Mg3(BO3)F3 (P63/m): calculated and measured properties

### Volume
| source | value | notes |
|---|---|---|
| r2SCAN | 10.37 Å³/atom | calculated |
| PBE | 10.78 Å³/atom | calculated |
| r²SCAN+rVV10 | 10.29 Å³/atom | calculated |
| expt. | 10.41 Å³/atom | diffraction |

### Density
| source | value | notes |
|---|---|---|
| r²SCAN+rVV10 | 3.05 g/cm³ | calculated |
| PBE | 2.91 g/cm³ | calculated |
| r2SCAN | 3.02 g/cm³ | calculated |
| expt. | 2.96 g/cm³ | nocerine |